CaLaPd2Sb2 (No. 164) by PBEsol -> mean atomic volume 24.0 Å^3/atom
AuSn2Sb (R-3m) by LAK -> mean atomic volume 28.3 Å^3/atom
MgAgAs-type LuNiSb, at 8 GPa by PBEsol -> mean atomic volume 18.5 Å^3/atom [expt.: LuNiSb (F-43m) at ambient pressure: volume 20.04 Å³/atom (diffraction)]
SrCu2Te2 (I4/mmm), -2.4% uniaxial strain along [100] by PET-MAD-S 1.6+D3(BJ) (machine-learned potential) -> mean atomic volume 23.4 Å^3/atom
Sr2SiS4 (No. 40) by PBEsol -> mean atomic volume 24.4 Å^3/atom
Ca2SSe (P4/mmm) by LDA -> mean atomic volume 23.0 Å^3/atom
NaK2I3 (No. 139) by PBEsol -> mean atomic volume 39.8 Å^3/atom
Ir3Te8 (R-3) by mBEEF -> mean atomic volume 24.0 Å^3/atom
Cu2ZnSnSeTe3 (Cm), +1% biaxial strain in the (001) plane by PBEsol -> mean atomic volume 26.8 Å^3/atom
AgBr3 (No. 166) by rSCAN -> mean atomic volume 31.4 Å^3/atom
LiTiNO (No. 187) by LDA -> mean atomic volume 9.7 Å^3/atom
NaCaCoH6 (F-43m) by LDA -> mean atomic volume 8.7 Å^3/atom
LaSe2 (No. 71), +0.75% biaxial strain in the (010) plane by PBEsol -> mean atomic volume 28.6 Å^3/atom
ScPd2Zn (No. 123) by HSE06 -> mean atomic volume 15.9 Å^3/atom
HfZrRu2Sb2 (No. 115), -1.2% uniaxial strain along [110] by PBEsol -> mean atomic volume 20.3 Å^3/atom
EuPdGe3 (I4mm) by N12 -> mean atomic volume 19.4 Å^3/atom
NbZrCGe (P-6m2) by PBEsol -> mean atomic volume 15.0 Å^3/atom
EuAg2Si2 (I4/mmm) by PET-OMat-S (machine-learned potential) -> mean atomic volume 19.7 Å^3/atom [expt.: volume 19.37 Å³/atom (diffraction)]
Sr2LaHfO6 (No. 12) by MACE-MPA-0 (machine-learned potential) -> mean atomic volume 16.1 Å^3/atom
ZrFe4Au (No. 216) by SCAN+rVV10 -> mean atomic volume 13.7 Å^3/atom
HfMo5 (No. 123) by r2SCAN-L -> mean atomic volume 16.6 Å^3/atom
Zr2TaSiC4 (No. 156), +1.5% biaxial strain in the (11-20) plane by r²SCAN -> mean atomic volume 14.6 Å^3/atom
CaMg5P4 (No. 164) by PBEsol -> mean atomic volume 20.2 Å^3/atom
L10 VPt by HSE06 -> mean atomic volume 13.8 Å^3/atom [expt.: volume 14.08 Å³/atom (diffraction)]